r²SCAN run on 19H-carborundum [P3m1, no. 156], (0001) biaxial strain, ε = +3% finished: lattice constant a = 3.170 Å, lattice constant c = 47.61 Å, density = 3.054 g/cm³, mean distance to the nearest neighbour = 1.895 Å, shortest distance from C to its first shell of neighbours = 1.892 Å, longest distance from C to its first shell of neighbours = 1.931 Å; vs measured: unstrained SiC (phase not stated): density 3.21 g/cm³ (300 K); unstrained SiC (α, 19-layer, P3m1): a = 3.073, c = 47.75 Å
PET-OMat-S (machine-learned potential) run on Ga2 Li2 Sr1 [I4/mmm, no. 139], (001) biaxial strain, ε = +1% (remark: without LO-TO splitting) finished: highest zone-center phonon = 325 cm⁻¹
vdW-DF2 run on vanadium(V) oxide arsenate [P1̄, no. 2] finished: electron effective mass = 4.00 electron masses
LDA run on Nb1 S8 W3 [Pmm2, no. 25], ε_biax = +3.6% in the (010) plane, all other strains zero finished: calculated band gap = 0.00 eV
GGA-PBEsol run on nickel trialuminide [R3̄m, no. 166] finished: volume = 14.2 Å³ per atom
GGA-PBE run on silver fluoborate [Cmcm, no. 63] finished: density = 3.683 g/cm³, mean distance to the nearest neighbour = 1.606 Å, lattice constant a = 7.218 Å, lattice constant b = 6.596 Å, lattice constant c = 7.375 Å, mean distance from the Ag site to its 8 nearest neighbours = 2.647 Å
GGA-PBEsol run on Al1 In1 N2 [P3m1, no. 156], ε_biax = +1% in the (0001) plane, all other strains zero finished: calculated smallest direct gap = 0.916 eV; vs measured: Al0.5In0.5N (alloy, wurtzite, P63mc): optical gap 2.56 eV (film, sputtered on sapphire, degenerate n-type 10^20-10^21 cm-3, Burstein-Moss shifted)
PET-OMat-S (machine-learned potential) run on Cl1 Mn2 P1 [P3m1, no. 156] (remark: not the ground state) finished: volume = 15.5 Å³ per atom
LDA run on Ge2 Si2 Ti1 V1 [C2, no. 5], +1.2% shear, axes [010] and [100] finished: density of states within about 0.2 eV of the Fermi level = 0.362 states/eV per atom
LDA run on B2 ruthenium monoaluminide [Pm3̄m, no. 221], at 2 GPa (remark: without LO-TO splitting) finished: highest zone-center phonon = 330 cm⁻¹
GGA-PBEsol run on Ge1 N2 O1 Si1 [Cc, no. 9], uniaxial [010] strain of +1% finished: lattice constant a = 9.129 Å, lattice constant b = 5.702 Å, lattice constant c = 4.988 Å, density = 3.703 g/cm³, mean distance to the nearest neighbour = 1.699 Å, shortest distance from Ge to its first shell of neighbours = 1.765 Å
GGA-PBE run on Ca1 Ge1 Hg1 Se3 [P6̄, no. 174] finished: hole mass (harmonic mean over directions) = 0.894 m_e, elastic constant C11 = 15.49 GPa, elastic constant C12 = 32.09 GPa, elastic constant C13 = 9.02 GPa, elastic constant C33 = 23.47 GPa
r²SCAN run on Nb1 O5 W1 [I4mm, no. 107] (remark: doubtful: it includes the strain energy of another functional's geometry) finished: formation energy = -2.28 eV per atom
WC run on ideal beta-cristobalite germanium(IV) oxide finished: volume = 21.5 Å³ per atom; vs measured: GeO2 (P42/mnm): volume 9.23 Å³/atom (diffraction)
PET-OMat-S (machine-learned potential) run on Mn4CoPtNi2 [P4mm] (remark: without LO-TO splitting) finished: highest zone-center phonon = 275 cm⁻¹
GGA-PBEsol run on Cd1 O8 S2 Zn1 [Amm2, no. 38] finished: electron effective mass = 0.43 electron masses
GGA-PBEsol run on As2 Pt2 Sr1 [P4/nmm, no. 129], ε_biax = -2.4% in the (100) plane, all other strains zero finished: mean distance to the nearest neighbour = 2.608 Å, shortest distance from As to its first shell of neighbours = 2.414 Å, longest distance from As to its first shell of neighbours = 2.549 Å
GGA-PBEsol run on Al1 As3 Ga3 P1 [Pm, no. 6] finished: volume = 22.1 Å³ per atom
LDA run on Hf1 O6 Pb2 Ti1 [P4mm, no. 99], (001) biaxial strain, ε = -1.5% finished: calculated band gap = 2.27 eV
PET-OMat-S (machine-learned potential) run on Si4 Ti1 V1 [Amm2, no. 38], (010) biaxial strain, ε = +1.2% finished: energy relative to the unstrained cell = 2.161 meV/atom, mean in-plane stress, positive in tension = 2.200 GPa
vdW-DF-cx run on MgSc [Pm-3m] finished: volume = 22.8 Å³ per atom
LAK run on In4 P3 Sb1 [P4̄3m, no. 215] finished: volume = 29.2 Å³ per atom
GW (G₀W₀@PBE) run on Hf1 O4 Ti1 [Cmmm, no. 65], (001) biaxial strain, ε = +1.6% finished: calculated smallest direct gap = 3.846 eV
GGA-PBE run on SnSiO4 [P2] (remark: doubtful: it includes the strain energy of another functional's geometry) finished: formation energy = -1.99 eV per atom